## L11 NiCu (10-10), slab thickness = 3.6 Å
MEAM (force field) results
surface energy: 1.55 J/m2

## Au (No. 229)
PBE results
bulk modulus: 140 GPa
measured: Au (Fm-3m): bulk modulus 173 GPa

## RbLaO2 (11-20) (No. 166), slab thickness = 7.5 Å
PBE+D3(BJ) results
remark: doubtful: it includes the strain energy of another functional's geometry
surface energy: 0.89 J/m2

## Pt3In7 (No. 229)
PBEsol results
lattice constant a: 9.450 Å
measured: a = 9.435 Å (D8f)

## CuPt-ordered In0.5Ga0.5As (No. 160), substitutional Sn on the Ga site (Sn_{Ga}), +0.8% (0001) biaxial strain ({111} of the parent cubic lattice), 1 out of 7 replaced
PBE results
lattice constant a: 4.257 Å
lattice constant c: 20.86 Å
mean distance from the doped site to its 4 nearest neighbours: 2.715 Å
change in volume per atom: 0.946 %

## YPt2Si2 (No. 129), neutral Pt antisite on the Si site (Pt_{Si}) (5-fold site), calculated in a cell of 30 atoms
PBEsol results
remark: doubtful: the average over energy may be far from the value at the Fermi level itself, and can even change the other way
density of states within about 0.4 eV of the Fermi level: 0.440 states/eV per atom

## Ta4C3Si (P63/mmc)
LDA results
density of states within about 0.4 eV of the Fermi level: 0.360 states/eV per atom

## rutile (TiO2), (001) surface plane, slab thickness = 4.4 Å
LDA results
ionization potential: 5.69 eV
measured: ionisation energy 7.36 eV (single crystal, (001) face, photoelectron spectroscopy)

## ordered Sn0.5Si0.5O2 (100) (No. 31), slab thickness = 8.9 Å
PBE+D3(BJ) results
ionization potential: 6.10 eV

## Sr2GaTaO6 (No. 87)
r2SCAN results
theoretical widest gap near the Fermi level: 4.609 eV
theoretical gap between filled and empty levels: 4.609 eV

## Ga-I (010), slab thickness = 7.7 Å
PBE+rVV10L results
remark: doubtful: it includes the strain energy of another functional's geometry
surface energy: 0.91 J/m2
measured: Ga (Cmce): mean surface energy 0.77 J/m² (293 K)

## InGaZnO4 (11-20) (No. 160), slab thickness = 8.3 Å
PBEsol results
ionization potential: 6.12 eV

## Nb2TaCN2 (No. 107)
MACE-MPA-0 (machine-learned potential) results
volume: 11.1 Å³/atom

## TiVO4 (Cmmm), (010) surface, 9.9 Å film
vdW-DF2 results
work function: 5.77 eV

## InSb3Se3Te3, isolated sheet
PBE results
remark: doubtful
electron affinity: 4.81 eV

## In4GaAlP6 (No. 8)
LAK results
volume: 24.6 Å³/atom